Computed values

When trigonal NbTa2ReS8 (P3m1) is calculated with PBE+D3(BJ), the energy of formation is -1.0 eV/atom.
When tetragonal MgZnO2 (P-4m2) ((001) plane strained biaxially by +1.2%) is calculated with rigid-ion Morse (force field), the volume is 12 Å³/atom.
When tetragonal BaSnO2Se (P4/mmm) (fixed BaSnO2S cell) is calculated with PBEsol, the mean distance to the nearest neighbour is 2.362 Å and the mean distance from the Se site to its 2 nearest neighbours is 2.484 Å.
We ran LAK on orthorhombic WAl (Cmme) and found that its computed band gap is 0.0 eV.
We ran PBE0@PBE on cubic Sr2CaWO6 and found that its computed band gap is 5.3 eV. Experimentally, Sr2CaWO6 (double perovskite, P21/c) has a band gap of 3.51 eV (powder, optical gap quoted from earlier work).
We ran HSE06+D3(BJ) on KScZr2O6 (Amm2) (on the lattice of KScTi2O6) and found that its computed band gap is 5.4 eV.
We ran PBE+D3(BJ) on 2H-WSe2 ((0001) plane strained biaxially by -0.5%) and found that its static permittivity is 13. When unstrained WSe2 (P63/mmc) is measured, the static permittivity is 9 (along c).
We ran PBEsol on hexagonal Sc3AlN4 (P-6m2) and found that its elastic Debye temperature is 654.3 K.
When trigonal GaAlAsSb (P3m1) (sheared by +1.8% between the [1-100] and [0001] axes) is calculated with PBEsol, the energy relative to the unstrained cell is 0.678 meV/atom and the shear stress is 0.467 GPa.
We ran PBE+D3(BJ) on monoclinic TaNb2Se6 (C2/m) and found that its lattice constant a is 17.90 Å, its lattice constant b is 3.430 Å, its lattice constant c is 6.116 Å, its density is 7.437 g/cm³, its mean distance to the nearest neighbour is 2.574 Å and its β of the conventional cell is 90.34 °.
We ran PBEsol on hexagonal FeB2 (P6/mmm) (ε_[0001] = -2.4%, uniaxial) and found that its computed band gap is 0.0 eV.
When hexagonal CdTe (P6_3/mmc) (1 GPa) is calculated with PBE, the density of states within about 0.2 eV of the Fermi level is 0.194 states/eV per atom and the mean Fermi velocity is 4.771 10⁵ m/s.